Computed values

With BLYP, we obtain for Ca2HgO3 (Immm, orthorhombic) a transverse speed of sound in a polycrystal of 1.942 km/s and an elastic Debye temperature of 265.2 K. With DFT (PBEsol), we obtain for SrIr2O6 (P-31m) (+2.25% uniaxial strain along [0001], other dimensions held) a net moment of 0.2 μB per atom. With r2SCAN+D3(BJ)-ATM, we obtain for C8H18N2Se4 (C2/m, monoclinic) a hole mass (harmonic mean over directions) of 2.356 m_e. With DFT (PBEsol), we obtain for Zr4Pt4SnGeSi2 (Pm, monoclinic) ([001] axis strained uniaxially by +2.4%) a hole mass (harmonic mean over directions) of 0.456 m_e, an energy relative to the unstrained cell of 6.207 meV/atom and a uniaxial stress, positive in tension of 4.243 GPa. Calculations on C10H12As2O4 (P-1) with HISS+SOC yield a mean electron mass of 1.61 electron masses. Calculations on Zr2AgNi3In2 (P-4m2, tetragonal) ([001] axis strained uniaxially by +1.5%) with PET-OMat-S (machine-learned potential) yield a volume of 17 Å³ per atom. With PET-OMAD-S (machine-learned potential), we obtain for LaAg5Se4 (C2/m, monoclinic) an energy of formation of -0.5 eV per atom. With WC, we obtain for Sc2MoO6 (I-42m) a lowest optical phonon at the zone centre (negative if imaginary) of 99.90 cm⁻¹. With PET-OMAD-S (machine-learned potential), we obtain for Be2Si2P3As (C2, monoclinic) an energy of formation of -0.3 eV per atom. Calculations on CoInNi4 (Pm) with r2SCAN meta-GGA yield a density of states within about 0.2 eV of the Fermi level of 0.953 states/eV per atom, a spin polarisation near the Fermi level of -63.30 % and a largest spin moment on one atom of 1.869 μB. Calculations on BaAl2SnO6 (P4/mmm) (at 12 GPa) with r2SCAN meta-GGA yield a lattice constant a of 3.728 Å, a lattice constant c of 7.248 Å, a density of 6.694 g/cm³, a mean distance to the nearest neighbour of 1.971 Å, a shortest distance from O to its first shell of neighbours of 1.758 Å and a longest distance from O to its first shell of neighbours of 1.873 Å. Calculations on Au4B (R-3m, rhombohedral) with r2SCAN meta-GGA yield an energy of formation of 0.3 eV per atom. Calculations on C8H12 (C2/c, monoclinic) (at 4 GPa) with TASK yield a hole mass (harmonic mean over directions) of 4.162 m_e. Calculations on SrPdBr6 (R-3, rhombohedral) with DFT-LDA (remark: doubtful: it includes the strain energy of another functional's geometry) yield an energy of formation of -1.2 eV per atom. With r2SCAN meta-GGA, we obtain for NaLiZnTe2 (P3m1) (-1.5% biaxial strain in the (0001) plane) a volume of 26 Å³ per atom. Calculations on InAl7As7P (Cm) with r2SCAN meta-GGA yield an energy of formation of -0.6 eV per atom. With SevenNet-l3i5 (machine-learned potential), we obtain for Hf2CoPd3Ge3 (Amm2) (remark: doubtful: it relaxed to a cell whose proportions differ from the given one's by over 8%) an energy of formation of -0.6 eV per atom. With r2SCAN meta-GGA, we obtain for TiMnO3 (R3c) (-0.8% biaxial strain in the (0001) plane) a volume of 11 Å³ per atom. Experiment gives unstrained TiMnO3 (R-3) a volume of 10.89 Å³/atom (diffraction). With LAK, we obtain for Ta15Ru (Pm-3m, cubic) a density of states within about 0.4 eV of the Fermi level of 1.103 states/eV per atom. With r2SCAN+D3(BJ), we obtain for SbSeBr (P3m1, trigonal) (P3m1 site ordering, fraction of unlike pairs = 38%) an energy of formation of -0.5 eV per atom. Calculations on TiPt2Al5 (I4/mmm) with HSE06 hybrid DFT (remark: without LO-TO splitting) yield a top optical phonon of 351 cm⁻¹. Calculations on C51H33Cl3O4S4 (P1, triclinic) with HSE06+D3 yield a calculated band gap of 3.5 eV. Calculations on GeAs2Te4 (R-3m, rhombohedral) (under biaxial strain of +0.5% in the (0001) plane) with rev-vdW-DF2 yield a volume of 28 Å³ per atom. With DFT (PBEsol), we obtain for Ru4CuRh3Co6 (Pm) a volume of 12 Å³ per atom.